Simulation summary

Formula  Symmetry  System  observed  Method  Remark  Result
tetragonal Sb2Te  P4/nmm, No. 129  -  -  PBE+D3  -  volume 30.4 Å3/atom
rhombohedral MnFeC2O6  R-3, No. 148  +1.5% biaxial strain in the (0001) plane  -  DFT (PBE)  -  total magnetic moment per atom 0.10 μB/atom
hexagonal ZrMoS4  P-6m2, No. 187  -  -  GFN1-xTB (tight binding)  doubtful: it relaxed to a cell whose proportions differ from the given one's by over 8%  lowest optical phonon frequency at Γ (imaginary shown as negative) 25.21 cm⁻¹
rhombohedral Sn3PtS8  R-3m, No. 166  -  -  PET-OMAD-S (machine-learned potential)  -  volume 22.4 Å3/atom
cubic Li3Ge  Fm-3m, No. 225  on the lattice of Li3Pb  -  DFT (PBE)  -  bulk modulus K 12 GPa
monoclinic MnFe5  P2/m, No. 10  +1% biaxial strain in the (010) plane  -  DFT (PBEsol)  -  theoretical electronic band gap 0.00 eV
cubic Ca2Ge  -  +1.5% biaxial strain in the (001) plane  -  DFT (PBE)  doubtful  average high-frequency dielectric constant 12.41
Al2PAs  R3m  at 6 GPa  -  GW (G₀W₀@PBE)  -  theoretical min. direct gap 2.894 eV
WMoTe4  P-3m1  +0.75% biaxial strain in the (0001) plane  -  rev-vdW-DF2  -  lattice parameter a 3.561 Å; cell length c 28.07 Å; crystallographic density D_x 8.512 g cm⁻³; avg. NN distance r_NN 2.739 Å; minimum first-shell coordination distance d_min of Te 2.736 Å; maximum distance from Te to its first-shell neighbors 2.741 Å
orthorhombic K2SrCdSb2  Pmc2_1, No. 26  -  -  PET-MAD-S 1.6 (machine-learned potential)  -  lowest optical phonon frequency at Γ (imaginary shown as negative) 50.84 cm⁻¹
monoclinic HfTa2Nb4N7  Cm, No. 8  +0.5% biaxial strain in the (001) plane  -  DFT (PBE)  -  theoretical electronic band gap 0.00 eV
monoclinic TaSbO5  Pm, No. 6  -  -  DFT-LDA  -  crystallographic density D_x 6.703 g cm⁻³; avg. NN distance r_NN 1.914 Å; lattice parameter a 3.837 Å; b lattice parameter 3.814 Å; cell length c 6.701 Å; ∠(a, c) of the conventional cell 104.8 °
trigonal LaLuO3  P3m1, No. 156  on the lattice of LaScO3  LaLuO3 (Pnma): optical gap = 5.6 eV (at an unstated temperature, on a single crystal)  rSCAN  -  theoretical min. direct gap 4.846 eV
Mo  Im-3m  -  C44 = 110 GPa (bcc, single crystal, 298 K), Poisson's ratio = 0.293 (fiber), longitudinal speed of sound = 6.552 km/s (cubic, 0 K), transverse speed of sound = 3350 m/s, or 3.35 km/s (298 K), Debye temperature = 459 K (b.c.c., 0 K)  r2SCAN meta-GGA  -  second-order elastic constant C44 105.5 GPa; Poisson's ratio (Hill) 0.301; polycrystalline longitudinal sound velocity 6.594 km s⁻¹; transverse elastic wave velocity in the polycrystal 3.519 km s⁻¹; Debye temperature from elastic constants 467.5 K
hexagonal Ge3Sb4  P6_3/m, No. 176  -  -  PET-OMat-S (machine-learned potential)  -  formation energy per atom 0.25 eV per atom
orthorhombic MoIrCoNi  Pmmm, No. 47  on the lattice of NbIrCoNi  -  DFT-LDA  -  theoretical electronic band gap 0.00 eV
hexagonal InS  P6_3mc, No. 186  -  -  r2SCAN meta-GGA  -  ⟨v_F⟩ 4.125 10⁵ m/s; energy relative to the I4/mcm phase 182.4 meV atom⁻¹
trigonal NiRhCo2  P3m1, No. 156  on the lattice of RuRhCo2  -  revTPSS  -  average DOS within approximately ±0.2 eV of the Fermi level 1.026 states/eV per atom; ⟨v_F⟩ 3.048 10⁵ m/s; spin polarisation in the vicinity of the Fermi level -52.62 %; largest on-site spin moment 1.812 μB
tetragonal Fe2Co3Ni3  P-4m2, No. 115  -  -  DFT (PBEsol)  -  formation energy per atom -0.04 eV per atom
rock-salt RbH  Fm-3m  -  bulk modulus = 10 GPa (powder, high-pressure X-ray diffraction)  r2SCAN meta-GGA  -  bulk modulus K 12 GPa
hexagonal WMo3N4  P-6m2, No. 187  -3% uniaxial strain along [0001]  -  DFT (PBE)  -  average DOS within approximately ±0.2 eV of the Fermi level 0.374 states/eV per atom
WReS2Te2  P-6m2  -  -  PBE+D3(BJ)  -  formation energy per atom -0.34 eV per atom
diamond cubic Sn  -  -  -  r2SCAN meta-GGA  -  average DOS within approximately ±0.2 eV of the Fermi level 0.041 states/eV per atom
stannite Cu2CdSiTe4  -  -  melting point = 923 K  DFT (PBEsol)  -  melting temperature T_m 698.5 K